Q: What does PET-OMat-S (machine-learned potential) give for B2 iron rhodium [Pm-3m, no. 221] (-4.5% biaxial strain in the (001) plane) (remark: without LO-TO splitting)?
A: The highest phonon wavenumber at q = 0 (without LO–TO splitting) is 220 cm^-1.

Q: What does DFT-LDA give for tetragonal SnBiSbTe4 [I-4m2, no. 119] (remark: without LO-TO splitting)?
A: The highest phonon wavenumber at q = 0 (without LO–TO splitting) is 110 cm^-1.

Task: estimate the DFT (PBE) result for rutile-type zirconia [P42/mnm, no. 136].
Answer: lowest Γ-point phonon frequency excluding acoustic modes (imaginary reported as negative) 116.1 cm^-1

Task: estimate the DFT (PBEsol) result for orthorhombic ordered SnW0.5Mo0.5S4 [Pmm2, no. 25].
Answer: E_f -0.37 eV/atom

Task: estimate the r2SCAN meta-GGA result for Hf2ZrC3 [I4/mmm] (on the lattice of Hf2TiC3).
Answer: nearest-neighbor distance averaged over all atoms 2.259 Å and average distance from the Zr site to its 6 nearest neighbors 2.280 Å

Q: What does DFT (PBEsol) give for orthorhombic OsFe5Pt2 intermetallic [Cmmm, no. 65]?
A: The magnetic moment is 1.42 μB/atom.

Task: estimate the DFT (PBEsol) result for MoP [P63/mmc].
Answer: E_f -0.71 eV/atom

Task: estimate the DFT (PBE) result for cubic Fe3Sn intermetallic [Fm-3m, no. 225] (no spin) (remark: doubtful).
Answer: DOS within ~0.4 eV of E_F 2.530 states/eV per atom

Task: estimate the r2SCAN meta-GGA result for wurtzite InN [P63mc].
Answer: ρ_calc 6.859 g/cm^3, nearest-neighbor distance averaged over all atoms 2.161 Å, unit-cell parameter a 3.548 Å, c lattice constant 5.722 Å and average distance from the In site to its 4 nearest neighbors 2.164 Å
Measurements on it find a density of 6810 kg/m³, or 6.81 g/cm³ (wurtzite, 300 K) and a = 3.54, c = 5.7 Å.

Task: estimate the PBE+U result for monoclinic Rb2Ni2Nb4O13 (rubidium nickel niobium oxide) [C2/m, no. 12].
Answer: unit-cell parameter a 16.16 Å, lattice parameter b 3.982 Å, c lattice constant 9.616 Å and conventional unit cell angle β 99.70 deg

Task: estimate the DFT-LDA result for monoclinic Sn2Ge3Pb3 [Pm, no. 6].
Answer: total density of states (TDOS) at E_F 0.151 states/eV per atom

Task: estimate the DFT (PBE) result for monoclinic Mg10TlPb intermetallic [C2, no. 5].
Answer: cell volume per atom 23.7 Å3/atom

Task: estimate the revPBE result for tetragonal ordered Hf0.5Ti0.5N [P4/nmm, no. 129] (remark: doubtful: it includes the strain energy of another functional's geometry).
Answer: E_f -1.50 eV/atom

Q: What does DFT (PBE) give for tetragonal Pb2CGe [P-4m2, no. 115] (remark: without LO-TO splitting)?
A: The highest phonon wavenumber at q = 0 (without LO–TO splitting) is 413 cm^-1.

Q: What does DFT (PBE) give for monoclinic Sr2ZrRuO6 (strontium zirconium ruthenium oxide) [C2/m, no. 12] (-1.6% uniaxial strain along [001])?
A: The magnetic moment is 0.20 μB/atom.

Task: estimate the PET-OMAD-S (machine-learned potential) result for tetragonal MgAl2HfO6 (magnesium aluminum hafnium oxide) [P4/mmm, no. 123] (at 6 GPa).
Answer: cell volume per atom 9.2 Å3/atom

Q: What does DFT (PBE) give for γ-titanium aluminide?
A: The cell volume per atom is 16.2 Å3/atom.

Task: estimate the PET-OMat-S (machine-learned potential) result for trigonal ordered In0.5Ga0.5N [P3m1, no. 156] (P3m1 order with 50% unlike pairs).
Answer: relative energy taking the P3m1 atomic ordering with 25% unlike-species pairs as zero -0.418 meV per atom

Task: estimate the DFT-LDA result for rhombohedral La2GeI2 [R-3m, no. 166].
Answer: average electron effective mass 0.33 m_e

Q: What does DFT-LDA give for trigonal Ba3SrTa2O9 (barium strontium tantalum oxide) [P-3m1, no. 164] (-1.5% biaxial strain in the (0001) plane)?
A: The average electron effective mass is 0.62 m_e.

Task: estimate the PET-MAD-S 1.6+D3(BJ) (machine-learned potential) result for CdI2-type hafnium disulfide (+2.4% biaxial strain in the (0001) plane, other dimensions held).
Answer: energy relative to the unstrained structure 12.72 meV per atom and average in-plane stress (tensile positive) 3.619 GPa

Q: What does DFT (PBE) give for hexagonal Pd2Ga intermetallic [P-62m, no. 189]?
A: The total density of states (TDOS) at E_F is 0.381 states/eV per atom.

Q: What does DFT (PBE) give for orthorhombic ordered Zr0.25Ti0.75Se2 [C222, no. 21]?
A: The E_f is -0.99 eV/atom.

Q: What does DFT (PBEsol) give for tetragonal Na2SrV4O12 (sodium strontium vanadium oxide) [P4/nbm, no. 125] (+3% uniaxial strain along [110])?
A: The unit-cell parameter a is 10.67 Å, the c lattice constant is 4.947 Å, the ρ_calc is 3.126 g/cm^3, the nearest-neighbor distance averaged over all atoms is 1.811 Å, the smallest first-neighbour distance of vanadium is 1.650 Å and the longest V–X distance (X = first-shell neighbor) is 1.803 Å.
In the lab, unstrained Na2SrV4O12 (P4/nbm) shows a = 10.634, c = 4.962 Å (powder diffraction).

Task: estimate the DFT (PBEsol) result for PbSi3O8 [C2].
Answer: ρ_calc 3.776 g/cm^3, nearest-neighbor distance averaged over all atoms 1.664 Å, unit-cell parameter a 7.101 Å, lattice parameter b 7.049 Å, c lattice constant 7.371 Å and conventional unit cell angle β 90.76 deg

Q: What does DFT (PBEsol) give for trigonal ordered Sc0.5Ga0.5N [P3m1, no. 156]?
A: The E_f is -1.08 eV/atom.

Task: estimate the DFT (PBE) result for rhombohedral OsAgS3 (osmium silver sulfide) [R3c, no. 161] (+1% biaxial strain in the (0001) plane).
Answer: cell volume per atom 18.2 Å3/atom

Q: What does DFT-LDA give for SnSi5Ge6 [Pm] (+0.8% uniaxial strain along [100]) (remark: doubtful: the gap is so narrow that the bands may be inverted)?
A: The average electron effective mass is 0.35 m_e.

Task: estimate the DFT (PBEsol) result for Si2GeSn [P-4m2] (-1% biaxial strain in the (110) plane) (remark: without LO-TO splitting).
Answer: highest phonon wavenumber at q = 0 (without LO–TO splitting) 380 cm^-1

Task: estimate the r2SCAN meta-GGA result for cubic ordered Sn0.25Si0.75C [P-43m, no. 215] (-1.2% uniaxial strain along [111]).
Answer: lowest Γ-point phonon frequency excluding acoustic modes (imaginary reported as negative) 228.3 cm^-1, average ε_∞ 7.316 and directionally averaged long-wavelength refractive index 2.705

Task: estimate the DFT (PBE) result for orthorhombic CaSbBr [Fmmm, no. 69].
Answer: cell volume per atom 30.0 Å3/atom

Q: What does EAM (force field) give for orthorhombic FePt2Ni intermetallic [Pmmm, no. 47]?
A: The G_VRH is 55.09 GPa, the Hill-averaged Young's modulus is 152.1 GPa, the Poisson's ratio (Voigt–Reuss–Hill average) is 0.380, the isotropic aggregate V_P is 4.162 km s⁻¹, the v_t (polycrystal) is 1.829 km s⁻¹ and the Debye temperature from elastic wave velocities is 263.3 K.